Mg₆Te₅Se [C2/m, no. 12], -2.4% [010] uniaxial strain by LAK → mean atomic volume 25.7 Å^3/atom
PdAl₆ [P4/mmm, no. 123] by r2SCAN → mean atomic volume 16.7 Å^3/atom
CoPdAu₂In [P3m1, no. 156], -1% [0001] uniaxial strain by PET-OMat-S (machine-learned potential) → mean atomic volume 18.6 Å^3/atom
NbMoN₂ [R3̄m, no. 166], pressure: 3 GPa by r2SCAN → mean atomic volume 10.3 Å^3/atom
Ba₃Ag₂Sb₄ [C2/m, no. 12] by SCAN+rVV10 → mean atomic volume 32.7 Å^3/atom
Ga2Al2NSb3 [Cm] by HSE06 → mean atomic volume 23.1 Å^3/atom
Zn8AlGa [C2/m], -0.5% biaxial strain in the (001) plane by r2SCAN → mean atomic volume 14.7 Å^3/atom
YBr₃ [P6₃/m, no. 176] by MACE-MPA-0 (machine-learned potential) (remark: doubtful: it relaxed to a cell whose proportions differ from the given one's by over 8%) → mean atomic volume 34.5 Å^3/atom
BaMg2LaNi [P4/mmm] by SevenNet-l3i5 (machine-learned potential) → mean atomic volume 31.1 Å^3/atom
RbCuMnTe₂ [I4̄m2, no. 119], +1.2% [001] uniaxial strain by SCAN+rVV10 → mean atomic volume 28.5 Å^3/atom
ZrSe3 [Cmcm], at 3 GPa by r2SCAN+D3(BJ) → mean atomic volume 22.8 Å^3/atom; vs experiment: ZrSe3 (P21/m) at ambient pressure: volume 23.89 Å³/atom (diffraction)
Ti₅Ru₆ [Immm, no. 71], (100) biaxial strain, ε = +1% by r2SCAN → mean atomic volume 15.2 Å^3/atom
Ta₃Ir₄Co [P4/mmm, no. 123] by PBEsol → mean atomic volume 14.8 Å^3/atom
CsCl-type IrAl, +1.5% [001] uniaxial strain by OFR2 → mean atomic volume 13.4 Å^3/atom
Fe₅Si [P6̄2m, no. 189], (0001) biaxial strain, ε = +0.5% by OFR2 → mean atomic volume 10.3 Å^3/atom
CaCrF₆ [R3̄, no. 148] by HSE12s (remark: doubtful: it relaxed to a cell whose proportions differ from the given one's by over 8%) → mean atomic volume 16.4 Å^3/atom; vs experiment: volume 14.54 Å³/atom (diffraction)